| crystal | symmetry | case | observed | method | remark | workfunction [eV] |
|---|---|---|---|---|---|---|
| Pt₂SSe₂Te | P3m1 | sheet, 3L | - | PBE+D3(BJ) | doubtful | 4.71 |
| Ag | - | (001) film, thickness of about 10 Å, with substitution of the outermost Ag by In | - | r²SCAN | - | 4.19 |
| Ag₄Al(101̄1) surface | R3̄m | 10.0 Å thick film | - | PBEsol | - | 4.24 |
| loellingite FeAs₂(100) surface | - | 7.9 Å thick film | - | PBEsol | - | 4.77 |
| ordered Rb₃P₀.₅As₀.₅(112̄0) surface | P6̄m2 | 12.2 Å thick film | - | PBE | doubtful: the cells may differ in a second way, such as a distortion that only some of them made, so their differences needn't come from the stated change | 2.15 |
| WNbSi₄ | - | (001) film, thickness of about 12 Å, with substitution of the outermost Si by Al | - | WC | - | 3.08 |
| ordered Hf₀.₅Ti₀.₅Si₂(010) surface | Amm2 | 7.2 Å thick film | - | RPBE | - | 4.17 |
| Ti₂Ni₂GeSi(100) surface | Pmn2₁ | 5.5 Å thick film | - | PBE | - | 4.21 |
| IrCuGe₂(010) surface | Pnnm | 13.1 Å thick film | - | PBEsol | - | 4.51 |
| WTiO4 | Pmma | (100) surface, 3.9 Å film | - | PBEsol | - | 4.48 |
| LaCuAl₃(100) surface | I4mm | 6.5 Å thick film | - | PBE | - | 3.78 |
| YPtSb(110) surface | F4̄3m | 11.5 Å thick film | - | PBEsol | - | 3.68 |
| L12 Pt₃Mn(111) surface | Pm3̄m | 9.1 Å thick film | - | PBE | - | 5.19 |
| TaNbCS₂ | - | sheet | - | r²SCAN | - | 5.72 |
| CoAl2 | - | (001) film, about 8 Å thick, with Ti for the outermost Al | - | r²SCAN | - | 3.90 |
| rock-salt HfN | Fm-3m | (001) surface, 9.1 Å film | HfN (Fm-3m): work function = 3.7 eV | PBE | - | 2.30 |
| TiNbC(112̄0) surface | P3m1 | 4.6 Å thick film | - | PBEsol | - | 3.52 |
| alpha-Zr(101̄0) surface | - | 8.3 Å thick film | Zr (P63/mmc): work function = 4.12 eV (thermionic emission) | r²SCAN | - | 4.47 |
| RhCo | R-3m | (10-10) surface, 4.6 Å film | - | PBEsol | - | 4.55 |
| GaSb(100) surface | I4̄m2 | 21.8 Å thick film | GaSb (F-43m): work function = 4 eV (single crystal, (100) face, p-type) | PBEsol | - | 4.29 |
| ZrSn₂S₆ | - | Sb-for-Sn substitution in a sheet, substituted fraction x = 1/6 | - | PBEsol | - | 6.13 |
| graphite (C) | P6₃/mmc | sheet, 5L | C (graphene, P63/mmc): work function = 4.5 eV (monolayer, UPS) | r²SCAN | - | 4.35 |
| Sn₄As₃(101̄1) surface | R3̄m | 3.6 Å thick film | - | r²SCAN | - | 4.57 |
| TaNb₂Al₉(001) surface | Immm | 5.7 Å thick film | - | PBEsol | - | 4.46 |